Crystal	Space group	System	Functional	Remark	Result	lab value
ZnSiP2	P3m1	(11-20) surface, 3.7 Å film	PBE+D3(BJ)	-	ionisation energy 5.81 eV	-
MnP-type PdSi	-	(001) facet, 12.1 Å thick film	DFT-PBE	-	density of states N(E) averaged over approximately E_F ± 0.2 eV 0.419 states/eV per atom	-
δ-TiN	-	substitutional Pb on the Ti site, 1 of 16 replaced	DFT-PBE	-	length of lattice vector a 4.316 Å; average nearest-neighbor distance at the 6-coordinate dopant site 2.296 Å; ΔV_atom/V_atom 4.787 %	-
platinum nickel silicide PtNiSi2	#31	(100) facet, 3.5 Å thick film	PET-OMat-S (machine-learned potential)	-	surface energy σ 1.44 J/m^2	-
beta-InSe	-	2D sheet, 1 ML	DFT (LDA)	-	electron affinity χ 4.52 eV	InSe (layered, R3m): electron affinity = 4.45 eV (few layers)
Sn3Ge3Se2STe3	#8	-	DFT-PBE	doubtful: it includes the strain energy of another functional's geometry	ΔE_f -0.23 eV/atom	-
ordered InSe0.5S0.5	#187	substitutional Sb on the Se site, 1 of 8 replaced	PBE+D3(BJ)	-	theoretical occupied-unoccupied gap 0.000 eV	-
InScZnO4	R3m	-	DFT-PBE	-	theoretical VBM–CBM gap 1.97 eV	-
rock-salt CsCl	#225	(001) facet, 3.5 Å thick film	DFT-PBE	-	average nearest-neighbor distance ⟨d_NN⟩ 3.530 Å; separation of the film's two opposite outermost atomic planes 0.000 Å; shortest interatomic contact 3.530 Å	-
Si3GeN4O2	P1	-	DFT-PBEsol	-	theoretical VBM–CBM gap 4.20 eV	-
Ti2InC	P63/mmc	(11-20) surface, 6.2 Å film	DFT-PBEsol	-	surface energy σ 2.42 J/m^2	-
Mo4Se4TeS3	-	sheet	hybrid DFT (HSE06)	doubtful	ionisation energy 5.69 eV	-
titanium oxide Ti3O2	#167	(10-11) facet, 6.3 Å thick film	DFT-PBE	-	vacuum work function 2.81 eV	-
L10 PtZn	P4/mmm	(110) surface, 6.1 Å film	DFT-PBE	-	vacuum work function 4.69 eV	-
hafnium sulfide HfS3	#11	substitutional I on the S site (site 1 of 3), 4.17% I-doped, under +1.5% (001) epitaxial strain	r2SCAN0	doubtful: a missing or small moment may come from starting with too little spin, or none	theoretical maximum bandgap in the neighbourhood of the Fermi energy 0.250 eV; theoretical occupied-unoccupied gap 0.000 eV; total spin moment per cell 0.000 μ_B; largest local magnetic moment (spin contribution) 0.000 μ_B	undoped HfS3 (ZrSe3 type, P21/m): optical gap = 2.8 eV (optical absorption)
intermetallic Ag3Ir	#221	-	DFT-PBEsol	doubtful: it includes the strain energy of another functional's geometry	ΔE_f 0.45 eV/atom	-
AgAlSSe	#9	-	DFT (LDA)	-	ΔE_f -0.73 eV/atom	-
β-AgMgSb	P4/nmm	(100) surface, 11.1 Å film	PBE+D3	-	vacuum work function 4.12 eV	-
Y2Re4SiGeC2	#38	-	PET-OMat-S (machine-learned potential)	-	Debye characteristic temperature from elastic data 340.1 K	-
B2 TiRu	#221	(110) facet, 10.9 Å thick film	DFT-PBEsol	-	density of states N(E) averaged over approximately E_F ± 0.2 eV 0.697 states/eV per atom	-
In2Ga4As5Sb	#156	-	MS2	-	theoretical occupied-unoccupied gap 0.099 eV	-
B2 IrAl	Pm-3m	(110) surface, 12.7 Å film	DFT-PBEsol	-	surface energy σ 2.05 J/m^2	-
B4N2AsP	R3m	(11-20) surface, 4.5 Å film	DFT-PBE	-	surface energy σ 0.38 J/m^2	-
wurtzite MgTe	P63mc	(11-20) surface, 4.6 Å film	DFT (r2SCAN)	-	theoretical E_g (direct) 3.581 eV	bulk MgTe (β, wurtzite, P63mc): band gap = 3.49 eV (direct)
B1 NbC	-	(001) facet, 9.0 Å thick film	DFT-PBE	-	surface energy σ 1.44 J/m^2	NbC (Fm-3m): mean surface energy = 2.35 J/m²
ordered Mg0.5Cd0.5Te	#156	(11-20) facet, 4.5 Å thick film	DFT (LDA)	-	ionisation energy 5.97 eV	-
ordered CdS0.75Te0.25	#25	-	DFT (r2SCAN)	-	average volume per atom 27.6 Å3/atom	-
Hf4C3N	#166	(11-20) facet, 8.2 Å thick film	DFT (r2SCAN)	doubtful: it includes the strain energy of another functional's geometry	surface energy σ 3.69 J/m^2	-
1T-TiSe2	-	neutral Ti self-interstitial, 27-atom supercell	DFT (LDA)	-	density of states N(E) averaged over approximately E_F ± 0.4 eV 0.460 states/eV per atom	-
ZrWSe2Te2	#156	substitutional vanadium on the Zr site, 1 of 4 replaced	rev-vdW-DF2	-	density of states N(E) averaged over approximately E_F ± 0.4 eV 0.417 states/eV per atom; spin polarisation near the Fermi level 10.86 %; total spin moment per cell 2.144 μ_B; largest local magnetic moment (spin contribution) 1.449 μ_B	-
aluminum tantalum telluride AlTaTe4	#10	-	PET-OMAD-S (machine-learned potential)	doubtful: it includes the strain energy of another functional's geometry	ΔE_f -0.27 eV/atom	-
face-centered cubic Li	-	(001) facet, 15.1 Å thick film	SCAN	-	surface energy σ 0.49 J/m^2	-